| Crystal | Symmetry | Case | Theory | Remark | Result | experiment |
|---|---|---|---|---|---|---|
| Ag₂TlCsBr₃Cl | P1, #1 | - | DFT-PBEsol | - | one-third of the trace of the high-frequency dielectric tensor 4.039; polarization-averaged long-wavelength refractive index 2.010 | - |
| Al₃GaSb₂Bi₂ | Fmm2, #42 | uniaxial strain ∥ [010]: -2% | PBEsol+D3(BJ) | - | calculated direct band gap 0.330 eV | - |
| RuCo₃Mo₄W₂ | Amm2, #38 | - | SevenNet-l3i5 (machine-learned potential) | - | maximum phonon frequency at Γ (simulation cell) 209.1 cm⁻¹ | - |
| Li₆NO₅I | F4̄3m, #216 | - | DFT-PBEsol | without LO-TO splitting | highest Γ-point phonon frequency 906 cm⁻¹ | - |
| Al₂Ca₆C | C2/m, #12 | - | WC | doubtful: it includes the strain energy of another functional's geometry | E_form -0.07 eV per atom | - |
| YScO3 | Pnma | - | DFT-r2SCAN | - | lowest ω_opt(Γ) (< 0 if imaginary) 95.65 cm⁻¹; one-third of the trace of the high-frequency dielectric tensor 4.346; polarization-averaged long-wavelength refractive index 2.085 | - |
| Nb₂Ta₂AsP₃ | Pmm2, #25 | - | DFT-r2SCAN | - | density of states within about 0.2 eV of the Fermi energy 0.104 states/eV per atom | - |
| SRO (SrRuO₃) | I4/mcm, #140 | +2% strain along the [001] axis, no transverse cell relaxation | mBEEF | - | net magnetic moment μ 0.40 μB per atom | unstrained SrRuO3 (orthorhombic distorted perovskite (GdFeO3 type), Pnma): saturation moment per atom 0.28 μB (high-field magnetization) |
| Ag₂Ba₂SeTeF₂ | P4mm, #99 | +1.5% isotropic strain within the (100) plane | DFT-HSE06 | - | calculated bandgap 2.06 eV | - |
| GeSnO₃ | R3̄c, #167 | - | DFT-PBEsol | - | orientationally averaged effective hole mass (harmonic average) 1.259 m_e | - |
| KMgCuS2 | P2/c | - | DFT-PBEsol | - | Θ_D (elastic) 237.0 K | - |
| AlPdO₂ | P6₃/mmc, #194 | - | DFT-r2SCAN | - | calculated bandgap 0.00 eV | - |